DFT results

## Ba$_{4}$N$_{2}$HCl (space group R$\bar{3}$m, #166)
r2SCAN+D3(BJ)-ATM results
lowest optical phonon at the zone centre (negative if imaginary): 26.68 cm⁻¹
mean electronic relative permittivity: 5.330
long-wavelength refractive index (mean over directions): 2.309

## N$_{2}$SeS$_{2}$O$_{2}$ (space group C2/c, #15)
DD-RSH-CAM results
calculated band gap: 3.4 eV

## GaSeBr (space group P2$_{1}$/m, #11)
rVV10 results
hole mass (harmonic mean over directions): 0.629 m_e
shear modulus (Hill average): 9.76 GPa
Young's modulus (Hill average): 24.84 GPa
Poisson's ratio (Hill average): 0.273

## Cu$_{5}$Al (space group F$\bar{4}$3m, #216)
MACE-MPA-0 (machine-learned potential) results
lowest optical phonon at the zone centre (negative if imaginary): -55.91 cm⁻¹

## TiIr (space group Cmmm, #65)
vdW-DF results
volume: 16 Å³ per atom
measured: TiIr (P4/mmm): volume = 14.74 Å³/atom (diffraction)

## V3Se (space group Pm-3n), on the lattice of Nb3Se
PBEsol results
density of states within about 0.2 eV of the Fermi level: 0.945 states/eV per atom

## AlNO$_{4}$ (space group P2$_{1}$, #4)
PBEsol+D3(BJ) results
mean electron mass: 0.56 electron masses

## V$_{2}$WTa$_{2}$ (space group R$\bar{3}$m, #166), keeping the V$_{2}$WMo$_{2}$ lattice
PBEsol results
density of states within about 0.2 eV of the Fermi level: 1.147 states/eV per atom
Drude plasma energy (mean over directions): 7.287 eV
Drude plasma energy (in the basal plane): 7.150 eV
Drude plasma energy (along c): 7.555 eV
resistivity times mean free path, ρλ (mean over directions): 5.003 10⁻¹⁶ Ω m²
resistivity times mean free path, ρλ (in the basal plane): 5.039 10⁻¹⁶ Ω m²

## SnNbAsO6 (space group P312)
HSE06 results
remark: without LO-TO splitting
top optical phonon: 779 cm⁻¹

## vacancy-ordered double perovskite Cs2ZrBr6 (space group Fm-3m)
r2SCANh results
calculated smallest direct gap: 3.879 eV
measured: Cs2ZrBr6 (Fm-3m): optical gap = 3.76 eV (nanostructure, UV-visible absorption onset)

## VFeIrPt (space group Pmmm)
r²SCAN results
remark: doubtful
Poisson's ratio (Hill average): 0.258
longitudinal speed of sound in a polycrystal: 5.313 km/s
transverse speed of sound in a polycrystal: 3.036 km/s
elastic Debye temperature: 419.2 K

## MgLaAgAu (space group R3m, #160)
r²SCAN results
energy of formation: -0.5 eV per atom

## Ta$_{2}$Hf$_{3}$VC$_{3}$ (space group P3m1, #156)
PET-OMAD-S (machine-learned potential) results
bulk modulus: 172 GPa

## Pd$_{3}$PtPb$_{4}$ (space group Pm, #6)
LDA results
remark: doubtful: it includes the strain energy of another functional's geometry
energy of formation: -0.2 eV per atom

## ZrAuPdAl (space group F$\bar{4}$3m, #216)
PBEsol results
density of states within about 0.2 eV of the Fermi level: 0.449 states/eV per atom
mean Fermi velocity: 5.677 10⁵ m/s
shear modulus (Hill average): 11.41 GPa
Young's modulus (Hill average): 33.45 GPa
Drude plasma energy (mean over directions): 4.904 eV
resistivity times mean free path, ρλ (mean over directions): 12.75 10⁻¹⁶ Ω m²

## CoIn$_{2}$SnBi (space group P3m1, #156)
HSE06 results
volume: 24 Å³ per atom

## RuCuAl$_{2}$ (space group Cm, #8), keeping the NiCuAl$_{2}$ lattice
HSE06 results
calculated band gap: 0.0 eV

## RbICl$_{2}$ (space group R$\bar{3}$m, #166)
PBEsol results
elastic Debye temperature: 121.3 K

## CdSe (space group P3$_{1}$21, #152)
HSE06 results
remark: doubtful
volume: 26 Å³ per atom
measured: CdSe (P63mc): volume = 28.05 Å³/atom (diffraction)

## MoP (space group P$\bar{6}$m2, #187), (11$\bar{2}$0) in-plane biaxial strain of +2%
PBEsol results
volume: 14 Å³ per atom
measured: unstrained MoP (P-6m2): volume = 14.35 Å³/atom (diffraction)

## Ruddlesden-Popper Ba2SnO4 (space group I4/mmm), +1.5% uniaxial strain along [100]
PET-MAD-S 1.6 (machine-learned potential) results
energy relative to the unstrained cell: 1.826 meV/atom
uniaxial stress, positive in tension: 2.321 GPa

## ilmenite-type ZnGeO$_{3}$, (0001) in-plane biaxial strain of -2.4%
HSE06 results
calculated smallest direct gap: 4.887 eV

## KBiHf$_{2}$O$_{6}$ (space group P4mm, #99)
SOGGA11 results
remark: doubtful
hole mass (harmonic mean over directions): 1.813 m_e

## hcp Pb (space group P63/mmc), started as hcp
PBEsol results
bulk modulus: 48 GPa
measured: bulk modulus = 46.63 GPa (hcp, high-pressure phase, extrapolated to zero pressure, diamond anvil XRD)

## Li5NBr2 (space group Immm), +2.25% shear strain between [010] and [100]
rSCAN results
energy relative to the unstrained cell: 0.670 meV/atom
shear stress: 0.556 GPa

## MgMn$_{2}$Se$_{2}$Te (space group Imm2, #44)
HSE06 results
remark: not the ground state
density: 4.082 g/cm³
mean distance to the nearest neighbour: 2.609 Å
lattice constant a: 4.335 Å
lattice constant b: 12.95 Å
lattice constant c: 6.084 Å
mean distance from the Mn site to its 4 nearest neighbours: 2.633 Å

## Ba$_{4}$Hf$_{3}$O$_{10}$ (space group I4/mmm, #139)
PBEsol results
mean electron mass: 0.49 electron masses

## BeAg2SnTe4 (space group I-42m, no. 121), [100], [001] shear strain component = +1.5%
PBEsol results
density of states within about 0.2 eV of the Fermi level: 0.199 states/eV per atom
energy relative to the unstrained cell: 0.471 meV/atom
shear stress: 0.340 GPa

## TiAlCo$_{2}$ (space group P4/mmm, #123)
PBEsol results
volume: 12 Å³ per atom

## Ti$_{3}$MoSi$_{2}$ (space group Cmmm, #65)
HSE06 results
density of states within about 0.2 eV of the Fermi level: 0.635 states/eV per atom

## SnSiC (space group P$\bar{3}$m1, #164), +3% strain along [1$\bar{1}$00], no Poisson relaxation
SevenNet-0 (machine-learned potential) results
energy relative to the unstrained cell: 4.170 meV/atom
uniaxial stress, positive in tension: 2.242 GPa

## ZrAl$_{2}$Si$_{2}$ (space group P$\bar{3}$m1, #164)
PBEsol results
bulk modulus: 103 GPa